| Compound | Space group | Case | measured | Functional | Remark | Result |
|---|---|---|---|---|---|---|
| Sr2IrRuFe2Pb4 | C222 | - | - | PET-OMat-S (machine-learned potential) | without LO-TO splitting | highest Γ-point phonon frequency 183 cm-1 |
| AlScGa | P63/mmc | - | - | PET-OMat-S (machine-learned potential) | - | E_f -0.37 eV per atom |
| Sr2Sn4TeS5 | C2 | - | - | PBEsol | doubtful | electron effective mass m* 0.17 m0 |
| 2H-gold | - | +1% uniaxial strain along [11-20], other dimensions held | - | HSE06 | doubtful: the k-mesh, or the interpolation on it, may be too coarse | energy difference ΔE with respect to the unstrained lattice 0.545 meV atom⁻¹; uniaxial normal stress (compression negative) 1.451 GPa |
| CsAgHfF6 | P312 | +2.25% shear strain between [1-100] and [11-20] | - | vdW-DF-cx | - | calculated minimum direct band gap 3.505 eV |
| LiCuSc2Se4 | I-42m | - | - | HSE06 | - | calculated minimum direct band gap 2.661 eV |
| NbRuIrCo | Pmmm | +1.6% biaxial strain in the (001) plane | - | r2SCAN | - | a 3.823 Å; lattice constant b 3.854 Å; lattice parameter c 3.798 Å; crystallographic density Dx 13.21 g/cc; mean nearest-neighbour distance 2.695 Å; shortest Nb–X distance (X in the first shell) 2.695 Å |
| BaSrAg4Ge2Si2 | Amm2 | +4.5% biaxial strain in the (001) plane | - | HSE06 | - | calculated Eg 0.00 eV |
| Li2CaSi | F-43m | - | - | PET-OMat-S (machine-learned potential) | - | lowest zone-centre optic mode frequency (negative when imaginary) 159.1 cm-1 |
| Mo2TiSi3 | Amm2 | -0.75% uniaxial strain along [010] | - | HSE06 | - | lowest zone-centre optic mode frequency (negative when imaginary) 120.6 cm-1 |
| HfMo3S6Te2 | P3m1 | - | - | r2SCAN+D3(BJ) | - | a 3.348 Å; lattice parameter c 25.38 Å; crystallographic density Dx 6.159 g/cc; mean nearest-neighbour distance 2.496 Å |
| Al3PSb2 | I-4m2 | -0.5% biaxial strain in the (110) plane | - | LMBJ | - | calculated minimum direct band gap 1.412 eV |
| BiSbV2O8 | P2 | +1.5% biaxial strain in the (100) plane | - | PBEsol | - | lowest zone-centre optic mode frequency (negative when imaginary) 26.20 cm-1; mean high-frequency relative permittivity 4.671; polarization-averaged long-wavelength refractive index 2.161 |
| Mn3FeNi2 | P4/mmm | - | - | PBEsol | doubtful: it relaxed to a cell whose proportions differ from the given one's by over 8% | lowest zone-centre optic mode frequency (negative when imaginary) 147.0 cm-1 |
| Ga2Al3P2N3 | R3m | - | - | HSE06 | - | cell volume per atom 14.3 Å^3/atom |
| Cd7S5Te2 | R3m | - | - | HSE06 | - | calculated minimum direct band gap 0.662 eV; mh* (harmonic average over directions) 0.324 m0 |
| YNi2Zn3 | P6/mmm | - | - | r2SCAN | - | E_f -0.41 eV per atom |
| NBrCl | P-1 | - | - | rVV10 | - | E_f -0.24 eV per atom |
| Tb2B | R-3m | - | - | r2SCAN | - | magnetic moment per atom 4.49 μB per atom |
| magnesium telluride | R3m | - | - | r2SCAN | without LO-TO splitting | highest Γ-point phonon frequency 272 cm-1 |
| PbZn3SSe3 | Pmm2 | on the lattice of PbCd3SSe3 | - | PBEsol | doubtful | mean high-frequency relative permittivity 7.762; polarization-averaged long-wavelength refractive index 2.786 |
| MgZn2O3 | I-4m2 | -1% biaxial strain in the (001) plane | MgZn2O3 (alloy, P63mc): band gap 3.99 eV (film, optical transmission) | PBEsol | - | calculated minimum direct band gap 1.391 eV |
| Ti2ZnSn | C2/m | - | - | PBEsol+DMFT | - | largest persistent d-electron local moment in the paramagnet 0.303 Bohr magnetons; max. d-shell μ_inst 1.698 Bohr magnetons; mass enhancement m*/m 1.339 |
| MoRuAu | I4mm | - | - | PBEsol | - | electronic density of states near the Fermi level (within about 0.2 eV) 0.897 states/eV per atom; mean magnitude of the group velocity on the Fermi surface 2.375 10⁵ m/s |
| TiNbF6 | Fm-3m | - | - | SevenNet-l3i5 (machine-learned potential) | without LO-TO splitting | highest Γ-point phonon frequency 459 cm-1 |
| Sr3Hf2PbO9 | P-3m1 | - | - | PBEsol0 | - | calculated Eg 5.82 eV |
| MgSiPAs | Cc | - | - | PBEsol | - | cell volume per atom 21.9 Å^3/atom |
| In2CuAg | Pm | - | - | HSE06 | - | calculated Eg 0.00 eV |
| Zr3MoN4 | Pmm2 | - | - | rVV10 | doubtful: it includes the strain energy of another functional's geometry | E_f -1.36 eV per atom |
| Tl2SiCl6 | Fm-3m | - | - | r2SCAN | - | mh* (harmonic average over directions) 0.872 m0 |
| Rb2PtC2 | P-3m1 | - | - | PBEsol | - | calculated minimum direct band gap 1.051 eV |
| Sn3GeTe4 | Pm | - | - | rVV10 | - | cell volume per atom 33.1 Å^3/atom |